DFT results

MgScB4 in Pmmm; DFT-LDA; V/N 9.4 Å^3/atom
NiAs-type LaI; GGA-PBEsol; V/N 31.3 Å^3/atom [measured: volume = 32.46 Å³/atom (diffraction)]